First-principles data

[DFT-r2SCAN] Co4Mn4Si7PN16 (P1): shear modulus = 100 GPa, Young's modulus = 257 GPa
[r²SCAN+U] Mn2MoF7 (C2): shear modulus = 20 GPa, Young's modulus = 55 GPa
[r²SCAN+rVV10] InGaSeS (R3m): shear modulus = 19 GPa, Young's modulus = 48 GPa
[r²SCAN+U] Mn2HfWO6 (P1): shear modulus = 52 GPa, Young's modulus = 142 GPa
[DFT-r2SCAN] Mn2SiC (R-3m): shear modulus = 109 GPa, Young's modulus = 274 GPa
[r²SCAN+U] Sr2Mn2O5 (Pbam): shear modulus = 81 GPa, Young's modulus = 199 GPa
[DFT-r2SCAN] Ti3Mn5Al (Ama2): shear modulus = 81 GPa, Young's modulus = 172 GPa
[DFT-r2SCAN] SrCeBiAuO6 (Pm): shear modulus = 38 GPa, Young's modulus = 102 GPa
[DFT-r2SCAN] D022 VPd3 (I4/mmm): shear modulus = 77 GPa, Young's modulus = 202 GPa [observed: VPd3 (alloy, Fm-3m): shear modulus = 68.5 GPa (ultrasonic sound velocities at 10 MHz)]
[r²SCAN+U+rVV10] SrPb3Fe4O4(BO3)4 (Pm): shear modulus = 50 GPa, Young's modulus = 129 GPa
[DFT-r2SCAN] Zr5Pt3C (P63/mcm): shear modulus = 56 GPa, Young's modulus = 151 GPa
[DFT-r2SCAN] wurtzite-derived BeCN2: shear modulus = 309 GPa, Young's modulus = 705 GPa